According to DFT (LDA), titanium orthosilicate (TiSiO4) [P63mc] has a calculated band gap E_g of 4.03 eV.
At the SevenNet-0 (machine-learned potential) level, Al1 Mo6 Pt1 [P-4m2] (+3% [100] uniaxial strain) shows a cell volume per atom of 15.8 Å3/atom.
According to DFT (r2SCAN), L12 MnPd3 [Pm-3m] has a cell volume per atom of 14.9 Å3/atom. Measurements on MnPd3 (I4/mmm) find a volume of 14.83 Å³/atom (diffraction).
At the LAK level, HfWN2 [P-6] (+2.25% biaxial strain in the (0001) plane) shows an average DOS within approximately ±0.4 eV of the Fermi level of 0.151 states/eV per atom, an energy difference ΔE with respect to the unstrained lattice of 22.29 meV atom⁻¹ and an average in-plane stress (tensile positive) of 13.36 GPa.
At the DFT-PBEsol level, α-lithium metaborate (under 4 GPa) shows a first-shell B bond distance (max.) of 1.408 Å and a dilatation ΔV/V of -9.788 %.
At the DFT (LDA) level, zinc-blende aluminium arsenide [F-43m] shows a calculated band gap E_g of 1.31 eV. In the lab, it shows a band gap of 2.15 eV (zincblende, 300 K, indirect).
At the DFT (LDA) level, Hf1 Mo1 S4 [P-6m2] (remark: doubtful: it includes the strain energy of another functional's geometry) shows a formation energy from the elements of -1.22 eV atom⁻¹.
According to HSE06@PBE, Cd3F2Br2Cl2 [Fmmm] (-1% uniaxial strain along [010]) has a calculated E_g^dir of 3.587 eV.
According to DFT-PBE, Mg1 O3 Zn2 [Cm] (-2% [010] uniaxial strain) has an electron band mass of 0.22 m0.
At the DFT (LDA) level, Al4 As3 Sb1 [R3m] (remark: without LO-TO splitting) shows a highest phonon wavenumber at q = 0 (without LO–TO splitting) of 383 cm⁻¹.
According to DFT-PBE, Fe2 P4 Zr9 [P4/mbm] has a formation energy from the elements of -0.94 eV atom⁻¹.
At the hybrid DFT (HSE06) level, BaSrTi2O6 [Fm-3m] (-3% uniaxial strain along [111]) shows a calculated band gap E_g of 3.19 eV. Experimentally, Ba0.5Sr0.5TiO3 (alloy, Pm-3m) has an optical gap of 3.2 eV (film, spin-coated at 8000 rpm on Si(100), annealed 850 C, reflectance Tauc plot).
According to DFT (r2SCAN), Ga3AlP2As2 [Amm2] (+2.4% uniaxial strain along [010]) (remark: doubtful: it includes the strain energy of another functional's geometry) has an energy difference ΔE with respect to the unstrained lattice of 7.909 meV atom⁻¹.
According to DFT-PBEsol, Cu2ZnSnS3Se [P1] (+2.4% uniaxial strain along [010]) (remark: doubtful: the gap is so narrow that the bands may be crossed or inverted) has a calculated band gap E_g of 0.05 eV.
At the DFT-PBE level, 2H-gallium monoarsenide shows a bulk elastic modulus of 62 GPa. Experiment gives GaAs (phase not stated) a bulk modulus of 75.5 GPa (298 K, cubic, from single-crystal elastic constants).
According to CHGNet 0.3.0 (machine-learned potential), SiSn [P63mc] (-0.5% biaxial strain in the (0001) plane) has a lowest optical-branch frequency at the BZ center (negative for an imaginary mode) of 34.34 cm⁻¹.
According to LAK, Sn2HfTiO6 [Amm2] has a hole conductivity effective mass (directional harmonic mean) of 0.554 m0.
According to DFT (LDA), tetragonal chalcocite (dicopper sulfide) (+1% [110] uniaxial strain) has a calculated band gap E_g of 0.51 eV. Experiment gives unstrained Cu2S (phase not stated) a band gap of 1.2 eV (0 K).
According to DFT (r2SCAN), anatase (titanium(IV) oxide) (remark: without LO-TO splitting) has a highest phonon wavenumber at q = 0 (without LO–TO splitting) of 630 cm⁻¹. Experimentally, it has a highest zone-centre phonon of 639 cm⁻¹ (anatase, powder, Raman).
At the DFT-PBE level, BaMgFeH6 [F-43m] (remark: doubtful) shows a hole conductivity effective mass (directional harmonic mean) of 7.779 m0.
According to PBE+D3(BJ), tetragonal bismuth(III) oxychloride (+3% [110] uniaxial strain) has an a of 3.961 Å, a c lattice constant of 7.200 Å, a density of 7.662 g/cm3, a mean nearest-neighbour distance of 2.578 Å, a shortest center-to-vertex distance in the O coordination polyhedron of 2.343 Å and a first-shell O bond distance (max.) of 2.343 Å. Measurements on unstrained BiOCl (bismoclite, P4/nmm) find a density of 7.72 g/cm³. Measurements on unstrained BiOCl (tetragonal, P4/nmm) find a = 3.891, c = 7.369 Å.
According to TPSS, MgO [Fm-3m] (at 1.5 GPa) has an electron band mass of 0.36 m0.
According to HSE06@PBE, Al1 Ga1 Sb2 [P3m1] has a calculated band gap E_g of 0.85 eV.
According to DFT-PBEsol, Mo2 Ti1 [Fmmm] (-2% [010] uniaxial strain) has an average DOS within approximately ±0.2 eV of the Fermi level of 1.064 states/eV per atom and a ⟨v_F⟩ of 4.537 10⁵ m/s.
According to PET-OMAD-S (machine-learned potential), Cd1 S2 Zn1 [P3m1] (+2% [0001] uniaxial strain) has an energy difference ΔE with respect to the unstrained lattice of 2.624 meV atom⁻¹ and a uniaxial stress (tension positive) of 1.984 GPa.
At the DFT (r2SCAN) level, CuZnO2 [P3m1] (+2.25% shear strain between [1-100] and [0001]) shows a mean nearest-neighbour distance of 1.943 Å, a shortest center-to-vertex distance in the Zn coordination polyhedron of 1.941 Å and a first-shell Zn bond distance (max.) of 2.008 Å.
At the DFT-PBEsol level, Cu4 Ga3 In1 O8 [P-3m1] shows an a of 3.052 Å, a c lattice constant of 23.01 Å, a density of 6.316 g/cm3 and a mean nearest-neighbour distance of 1.891 Å.
At the PET-OMat-S+D3(BJ) (machine-learned potential) level, Au2 S4 W1 [P-42m] (+3% [110] uniaxial strain) shows an energy difference ΔE with respect to the unstrained lattice of 3.034 meV atom⁻¹ and a uniaxial stress (tension positive) of 1.412 GPa.
At the DFT (LDA) level, Ga2AlN3 [R3] shows an electron band mass of 0.22 m0.
At the PBE+U level, Li3 Mn2 Ni2 O8 [P-1] shows a formation energy from the elements of -1.82 eV atom⁻¹.
At the SevenNet-l3i5+D3(BJ) (machine-learned potential) level, BiSbTe3 [R3m] shows a bulk elastic modulus of 37 GPa.
According to DFT-PBEsol, In2AlSb2As [Imm2] has a formation energy from the elements of -0.13 eV atom⁻¹.